formula  symmetry  system  method  remark  result  expt.
schafarzikite (FeSb2O4)  -  -  revPBE  -  volume per atom 16.8 Å³ per atom  volume = 15.58 Å³/atom (diffraction)
CaC2-type KO2  -  -  BEEF-vdW  -  volume per atom 18.7 Å³ per atom  volume = 18.16 Å³/atom (diffraction)
ceria (CeO2)  Fm-3m  -  DFT-PBEsol  -  static dielectric constant κ 28.7  static permittivity = 26 (cubic)
Ba3GeS5  Pnma  -  optB86b-vdW  -  ΔH_f -1.74 eV atom⁻¹  -
BaNd2Ti3O10  P21/m  -  PBE+D3  of the electrons alone, at long wavelengths  refractive index 2.32; birefringence Δn 0.116  -
Gd4GaSbS9  Aea2  -  revPBE  -  ΔH_f -1.50 eV atom⁻¹  -
orthorhombic Ba2YCu3O7  -  -  optB86b-vdW  -  bulk modulus K 125 GPa  bulk modulus = 114.8 GPa (single crystal, high-pressure X-ray diffraction)
perovskite TbMnO3  -  -  r²SCAN+D4  with HSE06's ε∞  maximum phonon frequency at Γ with the non-analytical term correction 735 1/cm  -
Cs2SnP2Se6  P21/c  -  rev-vdW-DF2  -  ΔH_f -0.60 eV atom⁻¹  -
Nb2AlC MAX phase  P63/mmc  -  PBE+D3  -  bulk modulus K 188 GPa  bulk modulus = 165 GPa (sound velocities)
zinc-blende SiC  -  -  HSEsol  -  high-frequency dielectric constant 6.39  electronic permittivity = 6.52
CrCl2  Pnnm  -  r²SCAN+U  in its own antiferromagnetic order  net magnetic moment μ 0.00 μB/atom  -
orthorhombic Ca2Ge  -  -  rev-vdW-DF2  -  volume per atom 27.2 Å³ per atom  Ca2Ge (P63mc): volume = 31.39 Å³/atom (diffraction)
Mg7Si4O14(OH)2  C2  -  PBE0  -  ΔH_f -2.71 eV atom⁻¹  -
C15 YIr2  -  -  r²SCAN+rVV10  -  volume per atom 17.7 Å³ per atom  volume = 17.58 Å³/atom (diffraction)
chalcopyrite TlCuSe2  -  -  rev-vdW-DF2  -  volume per atom 26.1 Å³ per atom  volume = 24.81 Å³/atom (diffraction)
orthorhombic LaFeO3  Pnma  structure from r2SCAN with a Hubbard U correction  CAM-B3LYP  -  calculated energy gap 6.73 eV  -
Zn3As2  P42/nmc  -  SCAN  -  volume per atom 20.0 Å³ per atom  volume = 20.33 Å³/atom (diffraction)
L21 Ru2MnGe  -  -  OFR2  -  volume per atom 13.1 Å³ per atom  -
xenotime YPO4  -  -  r²SCANh  -  ΔH_f -3.33 eV atom⁻¹  -
fluorite CdF2  -  using the r²SCAN-relaxed structure  r²SCAN with independent particles and r²SCAN's gap  -  high-frequency dielectric constant 2.69  electronic permittivity = 2.4
HgSO4  Pmn21  -  PBE0  -  calculated energy gap 3.97 eV  band gap = 4.13 eV (298 K, UV-Vis-NIR transmittance)
matlockite-type BiOBr  -  -  revPBE+D3  -  maximum phonon frequency at Γ with the non-analytical term correction 504 1/cm  -
scheelite-type HfGeO4  -  -  MS2  -  volume per atom 10.3 Å³ per atom  volume = 10.34 Å³/atom (diffraction)
Si2ON2  Cmc21  -  revPBE  -  a-axis length 9.001 Å; b-axis lattice constant 5.573 Å; lattice constant c 4.919 Å  a = 8.872, b = 5.492, c = 4.849 Å (diffraction, on the paper's own axes)
Nb2CAs MAX phase  P63/mmc  -  vdW-DF-cx  without LO-TO splitting  maximum zone-center phonon frequency (no LO-TO splitting) 625 1/cm  -
CeCoIn5  P4/mmm  -  DFT-PBE  -  elastic tensor component C33 120 GPa; elastic tensor component C44 35.9 GPa; elastic tensor component C66 44.6 GPa  -
Pb4(BO3)2(SO4)  P21/c  -  r²SCANh  -  calculated direct band gap 4.33 eV  band gap = 4.03 eV (monoclinic)
HgCl2  Pnma  geometry optimized at the r²SCAN+rVV10 level  QSGW  -  calculated energy gap 6.08 eV  band gap = 4.4 eV
C15 ZrCr2  -  -  rev-vdW-DF2  -  ΔH_f -0.04 eV atom⁻¹  -
malayaite (CaSnSiO5)  -  using the r²SCAN-relaxed structure  RPA  Reuss's bound; only a stand-in for this quantity  bulk modulus K 123 GPa  -
CrOCl  Pmmn  -  vdW-DF2  -  shear modulus (isotropic average) 27.4 GPa; polycrystalline Young's modulus E 67.5 GPa; orientation-averaged Poisson's ratio 0.231; elastic tensor component C11 147 GPa; elastic tensor component C12 30.0 GPa; elastic tensor component C13 14.2 GPa  -